Computed values

Compound  Symmetry  System  Functional  Remark  Result  experiment
Si2CGe  P3m1, no. 156  N_{C} defect (site 1 of 2), 1 in 8  LAK  doubtful: it includes the strain energy of another functional's geometry  substitution energy E_sub 0.36 eV  -
Ni2Fe3(110) surface  I4/mmm, no. 139  3.5 Å film  GGA-PBEsol  -  DOS near EF (about ±0.2 eV) 1.021 states/eV per atom; spin polarization near EF -66.30 %; largest single-site spin moment (m_max) 2.968 μB  -
wurtzite aluminum antimonide(11-20) surface  P63mc, no. 186  4.4 Å film  CHGNet 0.3.0 (machine-learned potential)  -  specific surface energy 0.36 J/m2  -
FeCo  Cmmm  (010) surface, 8.1 Å film  GGA-PBE  -  theoretical band gap Eg 0.00 eV  bulk FeCo (phase not stated): band gap 0 eV (metallic, no gap)
ThCr2Si2-type Rh2BaAs2  I4/mmm, no. 139  Pt_{Rh} defect, 25% Pt  r²SCAN  -  DOS near EF (about ±0.4 eV) 0.727 states/eV per atom  -
t-lanthanum niobate(001) surface  -  11.7 Å film  TPSS  doubtful: it includes the strain energy of another functional's geometry  specific surface energy 0.62 J/m2  -
Sb4Se3Te3  P-1, no. 2  Si_{Sb} defect (site 2 of 2), 1 in 12  PET-OMAD-S (machine-learned potential)  doubtful: it includes the strain energy of another functional's geometry  substitution energy E_sub 0.50 eV  -
GaAl4P4As  Cm  (010) surface, 5.9 Å film  HSE06@PBE  -  ionisation energy 5.98 eV  -
rutile-type molybdenum dioxide(001) surface  -  4.0 Å film  LDA  -  specific surface energy 1.92 J/m2  -
PbGeCTe  P3m1  sheet, 3 layers  rev-vdW-DF2  -  mean NN distance 2.294 angstrom; thickness between the outermost atoms 24.01 angstrom; mean interlayer distance 9.142 angstrom  -
α-cristobalite silica  P41212, no. 92  -  PET-MAD-S 1.6 (machine-learned potential)  -  V/N 14.4 Å^3/atom  volume 14.35 Å³/atom (diffraction)
Si3C  P-4m2, no. 115  under +1.2% of biaxial strain in the (001) plane  r²SCAN  -  DOS near EF (about ±0.4 eV) 0.097 states/eV per atom  -
hexagonal diamond silicon(11-20) surface  P63/mmc, no. 194  3.8 Å film, hydrogen-capped  HSE06  -  electron affinity χ 2.25 eV  -
InGa2As3  Cmc21  -  GGA-PBE  -  formation enthalpy -0.29 eV per atom  -
Pt6STe5  Cm, no. 8  -  GGA-PBEsol  -  V/N 21.7 Å^3/atom  -
AlGaP2  P-4m2  neutral Ga-on-P antisite, 32-atom cell  LDA  doubtful: the moment doesn't fit the electron count, so bands are partly filled on this k-mesh  net spin magnetic moment per cell 0.898 μB; largest single-site spin moment (m_max) 0.305 μB  -
rhombohedral bismuth  R-3m, no. 166  -  LDA  -  V/N 33.9 Å^3/atom  volume 34.99 Å³/atom (4 K, diffraction)
SnPbSTe  R3m, no. 160  neutral V_{Te} defect, 28-atom cell, from the pure elements  r²SCAN  doubtful: it includes the strain energy of another functional's geometry  defect formation enthalpy ΔHf 1.39 eV  -
Cu2InAlO4  P-3m1  neutral Cu vacancy, 32-atom cell  GGA-PBEsol  -  mean radial shift ⟨Δr⟩ of the defect's first neighbours (negative if inward) 0.058 angstrom; greatest distance moved by any host atom 0.086 angstrom  -
Ni2GeSi(110) surface  Pmm2, no. 25  6.8 Å film  GGA-PBEsol  -  DOS near EF (about ±0.2 eV) 0.378 states/eV per atom  -
SnSb2Te4  R-3m, no. 166  ultrathin sheet, 1 layer  rev-vdW-DF2  -  electron affinity χ 4.45 eV  -
Li4Br3Cl  Pm-3m  S substituting for Br, 1 in 12  HSE06@PBE  -  theoretical max. energy gap near EF 4.098 eV; theoretical E_LUMO − E_HOMO 1.737 eV; net spin magnetic moment per cell 1 μB; largest single-site spin moment (m_max) 0.396 μB  -
GeSi5  P3m1  Al substituting for Ge (site 2 of 2), 1 in 6  MS2  -  theoretical max. energy gap near EF 0.745 eV; theoretical E_LUMO − E_HOMO 0.000 eV  -
CuAl2-type NiZr2(101) surface  -  10.2 Å film  GGA-PBE  -  specific surface energy 1.74 J/m2  -